According to v2-sregTM, Fe2TlTe3 [#63] has a total magnetic moment per atom of 0.7 Bohr magnetons per atom.
According to PBEsol+SOC, NdBr3 [#63] has a total magnetic moment per atom of 0.7 Bohr magnetons per atom.
At the r²SCAN level, UPSe [#129] shows a total magnetic moment per atom of 0.8 Bohr magnetons per atom. In experiments on UPSe (I4/mmm), the saturation moment per atom is 0.3433 μB (5 K, spontaneous moment from easy-axis magnetisation).
According to HISS, Fe7Ni3 [#12] has a total magnetic moment per atom of 2.3 Bohr magnetons per atom. Experimentally, Fe0.7Ni0.3 (alloy) has a saturation moment per atom of 2.272 μB (2 K, mean moment, mainly bcc with minor fcc before annealing).
At the HISS level, Fe3Sn [#194] (+1% uniaxial strain along [1-100], other dimensions held) (remark: doubtful: the cells may be in different spin or electronic states, so their differences needn't come from the stated change) shows a total magnetic moment per atom of 2.1 Bohr magnetons per atom. As measured, unstrained Fe3Sn (P63/mmc) has a saturation moment per atom of 1.7 μB (single crystal, 2 K, SQUID magnetometry).
At the MS-B86bl level, HfMn2Al5 [#139] shows a total magnetic moment per atom of 0.0 Bohr magnetons per atom.
At the GGA-PBEsol level, Ir2MnZn5 [#139] shows a total magnetic moment per atom of 0.4 Bohr magnetons per atom.
According to PBEsol+SOC, Tl2MnSiSe4 [#121] has a total magnetic moment per atom of 0.0 Bohr magnetons per atom.
At the rVV10 level, MnBr2Cl [#40] shows a total magnetic moment per atom of 1.0 Bohr magnetons per atom.
According to rev-vdW-DF2, MoPt2Se4Te2 [#8] has a total magnetic moment per atom of 0.1 Bohr magnetons per atom.
At the BEEF-vdW level, ZrTa2Fe3 [P4/mmm] (spins ferromagnetic) shows a total magnetic moment per atom of 0.3 Bohr magnetons per atom.
According to HSE, Gd2Zn2In [#127] has a total magnetic moment per atom of 3.1 Bohr magnetons per atom.
According to r²SCAN, L10 NiPt [P4/mmm] has a total magnetic moment per atom of 0.6 Bohr magnetons per atom. In experiments on NiPt (disordered, Fm-3m), the saturation moment per atom is 0.25 μB (disordered, vibrating sample magnetometer).
According to BEEF-vdW, Co3Au3Sn2 [#115] (remark: doubtful) has a total magnetic moment per atom of 0.0 Bohr magnetons per atom.
According to GGA-PBEsol, Ni2Cu3Au3 [#10] has a total magnetic moment per atom of 0.0 Bohr magnetons per atom.
At the TASK level, Pr2Zr2O5S2 [I4/mmm] (at 7.5 GPa) shows a total magnetic moment per atom of 0.4 Bohr magnetons per atom.
At the r²SCAN level, NbMnAl [P63/mmc] (spins alternating (11-20) planes) shows a total magnetic moment per atom of 0.0 Bohr magnetons per atom.
At the r²SCAN level, Cu3Rh2PtNi2 [Cm] shows a total magnetic moment per atom of 0.4 Bohr magnetons per atom.
At the GGA-PBEsol level, PbVS3 [Cmc21] (spins alternating (100) planes) shows a total magnetic moment per atom of 0.0 Bohr magnetons per atom.
At the GGA-PBEsol level, Ga2CrTeO8 [Cmmm] (-1.2% biaxial strain in the (001) plane) shows a total magnetic moment per atom of 0.2 Bohr magnetons per atom.
At the r²SCAN level, RuCo5 [#189] shows a total magnetic moment per atom of 1.7 Bohr magnetons per atom.
At the r²SCAN level, AlB2-type CrB2 shows a total magnetic moment per atom of 0.7 Bohr magnetons per atom.
According to r²SCAN, Ba3Sc2Cr2As2O5 [#139] (-1% biaxial strain in the (100) plane) has a total magnetic moment per atom of 0.0 Bohr magnetons per atom.
According to GGA-PBEsol, Mn2Co2Al7 [#12] (remark: doubtful: this method may have relaxed the cell to another structure than the given one) has a total magnetic moment per atom of 0.0 Bohr magnetons per atom.